DFT results

crystal & space group & case & experiment & functional & remark & result \\
\hline
Al$_{3}$GaN$_{2}$P$_{2}$ & P3m1 & Zn substitutional on Ga (ZnGa), 1 in 4 & - & HSE & - & calculated max. energy gap near E$_{F}$ 0.464 eV; calculated E$_{gap}$ (HOMO-LUMO) 0.000 eV \\
MgO$_{2}$Zn & I$\bar{4}$2d & neutral vacancy on the Mg sublattice (VMg), under +0.75% of biaxial strain in the (001) plane, 32-atom cell & Mg0.5Zn0.5O (alloy): band gap 4.5 eV (film, metastable solid solution) & SCAN & - & calculated max. energy gap near E$_{F}$ 1.740 eV; calculated E$_{gap}$ (HOMO-LUMO) 0.307 eV \\
kesterite AgCuSe$_{4}$SnZn & - & Ge substitutional on Sn (GeSn), 1 in 4 & AgCuSe4SnZn (alloy, I-4): band gap 1.12 eV (film) & HSE & doubtful & calculated max. energy gap near E$_{F}$ 0.930 eV \\
Al$_{3}$As$_{5}$Ga$_{4}$P$_{2}$ & P1 & - & - & HSE & - & calculated max. energy gap near E$_{F}$ 2.098 eV; calculated E$_{gap}$ (HOMO-LUMO) 2.098 eV \\
Rb3NaW2O8 & P-3m1 & Cl substituting for O (2-fold site), 1 in 24 & - & HSE & - & calculated max. energy gap near E$_{F}$ 3.118 eV; calculated E$_{gap}$ (HOMO-LUMO) 2.398 eV; net magnetic moment of the simulation cell (spin only) 1 Bohr magnetons \\
Al$_{2}$Se$_{6}$Zn$_{3}$ & R3 & Sc substitutional on Al (ScAl) (site 1 of 2), 1 in 8 & - & HSE & - & calculated max. energy gap near E$_{F}$ 2.810 eV; calculated E$_{gap}$ (HOMO-LUMO) 2.810 eV \\
HgMg$_{2}$S$_{4}$Zn & I$\bar{4}$2m & - & - & HSEsol & - & calculated max. energy gap near E$_{F}$ 2.732 eV; calculated E$_{gap}$ (HOMO-LUMO) 2.732 eV \\
Al$_{2}$BiP & I$\bar{4}$2d & Ge substitutional on P (GeP), 1 in 8 & - & MS0 & - & calculated max. energy gap near E$_{F}$ 1.111 eV; calculated E$_{gap}$ (HOMO-LUMO) 0.000 eV \\
As$_{3}$GaIn$_{2}$ & R3 & Al substitutional on Ga (AlGa) (site 1 of 2), 1 in 4 & - & r²SCAN & - & calculated max. energy gap near E$_{F}$ 0.313 eV; calculated E$_{gap}$ (HOMO-LUMO) 0.313 eV \\
Cd2HgTe3 & P3m1 & neutral Hg vacancy (site 1 of 2), 36-atom cell & - & r²SCAN & doubtful & calculated max. energy gap near E$_{F}$ 0.432 eV \\
BaCl$_{4}$Pd & Pbcn & Ag substitutional on Pd (AgPd), 1 in 4 & - & TASK & - & calculated max. energy gap near E$_{F}$ 3.848 eV; calculated E$_{gap}$ (HOMO-LUMO) 0.559 eV \\
Li$_{2}$O$_{3}$Ti & C2/c & - & - & HSE & - & calculated max. energy gap near E$_{F}$ 4.055 eV; calculated E$_{gap}$ (HOMO-LUMO) 4.055 eV \\
F$_{6}$GaNa$_{3}$ & R$\bar{3}$ & Ge substitutional on Ga (GeGa), 1 in 4 & - & HSE & - & calculated max. energy gap near E$_{F}$ 4.815 eV; calculated E$_{gap}$ (HOMO-LUMO) 1.968 eV; net magnetic moment of the simulation cell (spin only) 1 Bohr magnetons; largest local magnetic moment (spin contribution) 0.406 Bohr magnetons \\
MoN$_{2}$Na$_{4}$O$_{2}$ & P$\bar{1}$ & neutral vacancy on the Mo sublattice (VMo), 36-atom cell & - & r²SCANh & - & calculated max. energy gap near E$_{F}$ 2.573 eV; calculated E$_{gap}$ (HOMO-LUMO) 2.573 eV \\
BrCl$_{3}$W & C2/m & - & - & GW (G0W0@r²SCAN) & doubtful & calculated max. energy gap near E$_{F}$ 1.388 eV \\
AlGeO$_{5}$Y & Pbam & F substitutional on O (FO) (next to 2 Ge), 1 in 20 & - & GGA-PBEsol & doubtful: the moment doesn't fit the electron count, so bands are partly filled on this k-mesh & calculated max. energy gap near E$_{F}$ 3.057 eV; calculated E$_{gap}$ (HOMO-LUMO) 0.000 eV \\
PtS$_{4}$Ti & P$\bar{3}$m1 & neutral antisite Ti on the Pt sublattice (TiPt), 36-atom cell & - & HSE06+D3(BJ) & - & calculated max. energy gap near E$_{F}$ 0.678 eV; calculated E$_{gap}$ (HOMO-LUMO) 0.678 eV \\
O$_{4}$Sn$_{2}$Ti & P4$_{2}$/mbc & - & optical gap 1.5 eV (roughly, the onset of the photovoltage, at an unstated temperature, by surface photovoltage spectroscopy, on a powder) & HSE & - & calculated max. energy gap near E$_{F}$ 2.059 eV; calculated E$_{gap}$ (HOMO-LUMO) 2.059 eV \\
Ca$_{3}$OSi & Imma & Sc substitutional on Ca (ScCa) (11-fold site), 4.17% Sc & undoped Ca3OSi (Imma): band gap 0.87 eV (powder, diffuse reflectance) & HSE & - & calculated max. energy gap near E$_{F}$ 0.305 eV; calculated E$_{gap}$ (HOMO-LUMO) 0.000 eV \\
O$_{5}$Ta$_{2}$ & Cmmm & - & O5Ta2 (phase not stated): band gap 3.9 eV & HSE & - & calculated max. energy gap near E$_{F}$ 3.660 eV; calculated E$_{gap}$ (HOMO-LUMO) 3.660 eV \\
In$_{2}$O$_{6}$SiZn & R$\bar{3}$ & - & - & evGW@r²SCAN & - & calculated max. energy gap near E$_{F}$ 3.774 eV; calculated E$_{gap}$ (HOMO-LUMO) 3.774 eV \\
MgCu2SiSSe3 & Cm & Cl substituting for S, 1 in 4 & - & MVS & - & calculated max. energy gap near E$_{F}$ 1.026 eV; calculated E$_{gap}$ (HOMO-LUMO) 1.026 eV \\
Bi$_{2}$CaO$_{6}$Ti & R3 & Hf substitutional on Bi (HfBi) (3-fold site), 1 in 6 & - & HSE & - & calculated max. energy gap near E$_{F}$ 2.014 eV; calculated E$_{gap}$ (HOMO-LUMO) 1.710 eV; net magnetic moment of the simulation cell (spin only) 1 Bohr magnetons; largest local magnetic moment (spin contribution) 0.424 Bohr magnetons \\
Sr2P2O7 & C2/m & Sn substituting for P, 25% Sn & - & HSE & - & calculated max. energy gap near E$_{F}$ 3.454 eV; calculated E$_{gap}$ (HOMO-LUMO) 1.729 eV; net magnetic moment of the simulation cell (spin only) 1 Bohr magnetons; largest local magnetic moment (spin contribution) 0.826 Bohr magnetons \\
BiO$_{3}$Y & C2/c & - & BiO3Y (defective fluorite-type cubic, Fm-3m): smallest direct gap 3.6 eV (film, spectroscopic ellipsometry and optical transmission) & DD-r²SCANH & - & calculated max. energy gap near E$_{F}$ 5.230 eV; calculated E$_{gap}$ (HOMO-LUMO) 5.230 eV \\
MgHgI2 & P63/mmc & Cl substituting for I, 6.25% Cl & - & HSE & doubtful: the cells may differ in a second way, such as a distortion that only some of them made, so their differences needn't come from the stated change & calculated max. energy gap near E$_{F}$ 3.463 eV; calculated E$_{gap}$ (HOMO-LUMO) 3.463 eV \\
CaCoF$_{5}$ & C2/c & - & - & HSE & not the ground state & calculated max. energy gap near E$_{F}$ 4.099 eV; calculated E$_{gap}$ (HOMO-LUMO) 4.099 eV; largest local magnetic moment (spin contribution) 3.288 Bohr magnetons \\
Ag$_{3}$F$_{12}$Sb & P$\bar{1}$ & neutral vacancy on the F sublattice (VF) (site 2 of 6), 32-atom cell & - & GGA-PBEsol & - & calculated max. energy gap near E$_{F}$ 1.074 eV; calculated E$_{gap}$ (HOMO-LUMO) 0.000 eV \\
chalcopyrite AgInS$_{2}$ & - & vanadium substitutional on Ag, 1 in 8 & undoped AgInS2 (chalcopyrite, I-42d): band gap 1.87 eV (direct) & LDA & doubtful: the moment doesn't fit the electron count, so bands are partly filled on this k-mesh & calculated max. energy gap near E$_{F}$ 0.252 eV; calculated E$_{gap}$ (HOMO-LUMO) 0.000 eV \\
ClRb & R3m & S substitutional on Cl (SCl) (site 2 of 2), 12.5% S & undoped ClRb (rocksalt, Fm-3m): band gap 8.2 eV (80 K, direct, Γ15(3/2)-Γ1 interband threshold, optical absorption) & HSE & - & calculated max. energy gap near E$_{F}$ 2.688 eV; calculated E$_{gap}$ (HOMO-LUMO) 2.002 eV; net magnetic moment of the simulation cell (spin only) 1 Bohr magnetons \\
BrH$_{3}$O & R3m & N substitutional on O (NO), 1 in 9 & - & CAM-B3LYP & doubtful & calculated max. energy gap near E$_{F}$ 4.393 eV \\
4H-SnS2 & P63mc & Au substituting for Sn, 1 in 18 & undoped SnS2 (4-layer polytype, P63mc): band gap 2.22 eV (optical absorption) & HISS & doubtful & calculated max. energy gap near E$_{F}$ 1.403 eV \\